Calculated properties

| crystal | symmetry | case | experiment | functional | remark | result |
|---|---|---|---|---|---|---|
| monoclinic ZnCdHgS$_3$ | Cc | - | - | DFT (r2SCAN) | - | CBM effective mass 0.13 m_0 |
| hexagonal Ru$_3$Rh | P6$_3$/mmc | manganese dopant on a ruthenium site (MnRu), sublattice concentration 1/18 | - | vdW-DF2 | - | D(E) averaged from about 0.4 eV below to about 0.4 eV above E$_F$ 0.977 states/eV per atom; spin polarization near the Fermi level 3.45 %; cell spin magnetic moment 1.938 Bohr magnetons; highest spin magnetic moment among all atomic sites 2.659 Bohr magnetons |
| monoclinic K$_2$LaBiSe$_4$ | P2/m | - | - | SevenNet-0 (machine-learned potential) | - | cell volume per atom 32.3 Å^3/atom |
| B1 PbSe | - | vanadium dopant on a lead site, sublattice concentration 1/16 | - | r2SCAN+rVV10 | - | cell spin magnetic moment 3 Bohr magnetons; highest spin magnetic moment among all atomic sites 2.738 Bohr magnetons |
| rhombohedral RbEuS$_2$(11-20) | R-3m | t$_{film}$ = 4.1 Å | - | hybrid DFT (HSE06) | - | ionization potential 5.35 eV |
| orthorhombic TiAl$_5$(010) | Cmmm | t$_{film}$ = 12.5 Å | - | DFT (r2SCAN) | - | surface energy γ 1.04 J m-2 |
| wurtzite-derived Mg$_2$SbN$_3$ | - | - | - | hybrid DFT (HSE06) | - | cell volume per atom 13.4 Å^3/atom |
| alpha-NiMoO$_4$ | - | zirconium dopant on a molybdenum site (ZrMo) (site 2 of 2), sublattice concentration 1/4 | - | DFT (r2SCAN) | - | cell spin magnetic moment 6 Bohr magnetons; highest spin magnetic moment among all atomic sites 1.648 Bohr magnetons |
| monoclinic Ag$_2$In$_2$SeTe$_3$ | C2 | iodine dopant on a tellurium site (ITe) (site 1 of 2), 16.7% I-doped | - | DFT (r2SCAN) | - | unit cell dimension a 14.29 angstrom; lattice constant b 6.488 angstrom; c 6.470 angstrom; average distance from the impurity site to the 4 nearest atoms 3.066 angstrom; atomic volume change ΔΩ/Ω$_0$ 3.388 % |
| orthorhombic Ba$_5$Sb$_4$(001) | Cmce | t$_{film}$ = 13.5 Å | - | DFT (LDA) | - | ionization potential 2.16 eV |
| tetragonal TiPd$_2$Zn$_3$(110) | P4mm | t$_{film}$ = 4.5 Å | - | DFT (r2SCAN) | - | magnetic moment per atom 0.18 Bohr magnetons per atom |
| CaMgSi | P4/nmm | - | CaMgSi (Pnma): band gap = 0.26 eV (photoemission) | hybrid DFT (HSE06) | - | calculated band gap E$_g$ 0.48 eV |
| ZnGa$_2$O$_4$ spinel | - | nickel dopant on a zinc site (NiZn), sublattice concentration 1/4 | - | hybrid DFT (HSE06) | doubtful: it includes the strain energy of another functional's geometry | energy of substitution 1.07 eV |
| rhombohedral Cs$_3$K$_3$TeS$_2$Se$_3$ | R3 | - | - | DFT (r2SCAN) | - | direction-averaged hole mass m$_h$ (harmonic mean) 3.124 m_0; shear modulus (VRH average) 7.06 GPa; Young's modulus (Voigt–Reuss–Hill average) 18.28 GPa; mixing enthalpy with respect to P3m1 CsKTeSe and P3m1 CsKSSe 5.614 meV atom⁻¹; ν$_{VRH}$ 0.295; polycrystalline longitudinal sound velocity 2.745 km/s |
| trigonal Cs$_3$H$_2$Br | P-3m1 | neutral cesium vacancy (VCs) (next to 6 H), 24-atom simulation cell | - | DFT (PBEsol) | - | calculated widest band gap in the vicinity of the Fermi level 2.746 eV; calculated E$_{LUMO}$ − E$_{HOMO}$ 0.000 eV |
| monoclinic GaAl$_3$P$_2$Sb$_2$ | Cm | germanium dopant on an antimony site (GeSb) (site 2 of 2), sublattice concentration 1/12 | - | PET-MAD-S 1.6 (machine-learned potential) | - | energy of substitution 0.69 eV |
| cubic Co$_{21}$B$_6$Sn$_2$ | Fm-3m | platinum dopant on a cobalt site (PtCo) (12-fold site), sublattice concentration 1/21 | - | DFT (r2SCAN) | - | D(E) averaged from about 0.4 eV below to about 0.4 eV above E$_F$ 0.880 states/eV per atom; spin polarization near the Fermi level -51.33 %; cell spin magnetic moment 25.69 Bohr magnetons; highest spin magnetic moment among all atomic sites 1.673 Bohr magnetons |
| CuPt-type PdAg | - | neutral palladium vacancy (VPd), 32-atom simulation cell | - | HISS | - | D(E) averaged from about 0.4 eV below to about 0.4 eV above E$_F$ 0.257 states/eV per atom |
| monoclinic PbZr$_3$O$_7$ | P2$_1$/m | fluorine dopant on an oxygen site (FO) (site 6 of 7), sublattice concentration 1/28 | - | DFT (LDA) | doubtful: it includes the strain energy of another functional's geometry | energy of substitution 1.94 eV |
| trigonal Pd$_2$Ge | P31m | nickel dopant on a germanium site (NiGe) (site 1 of 2), sublattice concentration 1/9 | - | DFT (LDA) | - | D(E) averaged from about 0.4 eV below to about 0.4 eV above E$_F$ 0.524 states/eV per atom; spin polarization near the Fermi level -13.34 %; cell spin magnetic moment 0.936 Bohr magnetons; highest spin magnetic moment among all atomic sites 0.537 Bohr magnetons |
| CrIr3 | Pm-3m | Fe substituting for Ir, 1 in 24 | - | DFT (r2SCAN) | - | D(E) averaged from about 0.4 eV below to about 0.4 eV above E$_F$ 0.727 states/eV per atom; spin polarization near the Fermi level 30.77 %; cell spin magnetic moment 15.35 Bohr magnetons; highest spin magnetic moment among all atomic sites 3.139 Bohr magnetons |
| orthorhombic ScAsTe(010) | Pnma | t$_{film}$ = 5.8 Å | - | MACE-MPA-0 (machine-learned potential) | - | surface energy γ 0.77 J m-2 |
| monoclinic Au$_6$Cu$_5$In | P2/m | - | - | hybrid DFT (HSE06) | - | D(E) averaged from about 0.4 eV below to about 0.4 eV above E$_F$ 0.234 states/eV per atom |
| cubic ZrAgZn$_2$(110) | Fm-3m | t$_{film}$ = 11.3 Å | - | rev-vdW-DF2 | doubtful: it includes the strain energy of another functional's geometry | surface energy γ 1.48 J m-2 |